DFT results

rock salt titanium monocarbide; LDA; bulk modulus 280 GPa; vs lab value: bulk modulus = 240 GPa
HfGeSi₄N₈ in F4̄3m, No. 216; PET-MAD-S 1.6+D3(BJ) (machine-learned potential); Hill shear modulus 143.8 GPa; Young's modulus E in the Hill approximation 364.4 GPa; c11 377.8 GPa; c12 201.3 GPa; c44 199.6 GPa; VRH Poisson's ratio 0.267
zinc blende gallium(III) nitride, uniaxially strained by +1.5% along [111]; r2SCAN+D3(BJ); cell volume per atom 11.7 Å^3/atom; vs lab value: unstrained GaN (P63mc): volume = 11.52 Å³/atom (diffraction)
fluorite calcium fluoride, biaxial ε∥ = -1%, (001) plane; PBE; calculated min. direct gap 7.441 eV; vs lab value: unstrained CaF2 (Fm-3m): smallest direct gap = 12.1 eV (far-UV reflectance)